Computed values

formula, space group, lab value, functional, atomic volume [Å^3/atom]
LiAg, No. 166, LiAg (Pm-3m): volume = 15.90 Å³/atom (diffraction), r²SCAN+D3(BJ)-ATM+SOC, 15.8
Ga3NPAs, No. 156, -, PET-OMat-S (machine-learned potential), 18.6